DFT results

formula  space group  case  functional  remark  result  experimental value
AuCsTe(001) surface  Pmma  7.3 Å thin film  DFT (r2SCAN)  -  ionization potential 3.52 eV  -
NNiSiSr  P4/nmm  As atom occupying a N lattice site, 1 of 8 replaced  DFT (r2SCAN)  -  electronic density of states near the Fermi level (within about 0.4 eV) 0.359 states/eV per atom  -
Pd5Sn  C2/m  (100) surface, 16.5 Å film  OFR2  -  E_vac − E_F 4.54 eV  -
D03 trimanganese silicide  -  Sb atom occupying a Mn lattice site (next to 8 Mn), 1 of 24 replaced  DFT (PBEsol)  doubtful  unit-cell parameter a 5.611 Å; ⟨d_NN⟩ (dopant site, 8-fold coordination) 2.482 Å; relative change in volume per atom 2.476 %  -
AlGaSc  Pnma  -  DFT (PBEsol)  -  Θ_D (elastic) 440.2 K  -
wurtzite-derived beryllium silicon nitride  -  Rh atom occupying a Si lattice site, 1 of 8 replaced  SevenNet-l3i5 (machine-learned potential)  -  substitution energy 6.17 eV  -
scheelite scandium vanadate  -  Lu atom occupying a vanadium lattice site, 1 of 8 replaced  hybrid DFT (HSE06)  -  calculated widest band gap in the vicinity of the Fermi level 2.624 eV; calculated highest occupied to lowest unoccupied eigenvalue gap 0.000 eV; total spin magnetic moment of the cell 2 Bohr magnetons; highest spin moment of any atom 0.324 Bohr magnetons  undoped ScVO4 (I41/amd): optical gap 3.49 eV (77 K, lowest band of the luminescence excitation spectrum)
Cd₅SeTe₄  I4̄m2  neutral native Cd interstitial, 30-atom cell, chemical potentials of the pure elements  hybrid DFT (HSE06)  doubtful: it includes the strain energy of another functional's geometry  formation energy 2.17 eV  -
InTiZr₂  P4/mmm  Nb atom occupying a Zr lattice site, 1 of 16 replaced  PET-MAD-S 1.6 (machine-learned potential)  -  substitution energy 0.33 eV  -
GaIn₆N₇  R3̄  Y atom occupying an In lattice site, 1 of 12 replaced  r2SCAN+SOC  -  calculated widest band gap in the vicinity of the Fermi level 0.743 eV; calculated highest occupied to lowest unoccupied eigenvalue gap 0.743 eV  -
Co₆Ru(101̄1) surface  R3̄  4.1 Å thin film  GAM  -  E_vac − E_F 4.11 eV  -
Co₇IrNi₂  C2/m  -  DFT (r2SCAN)  -  electronic density of states near the Fermi level (within about 0.2 eV) 1.023 states/eV per atom; spin polarization around the Fermi energy -66.21 %; highest spin moment of any atom 1.916 Bohr magnetons  -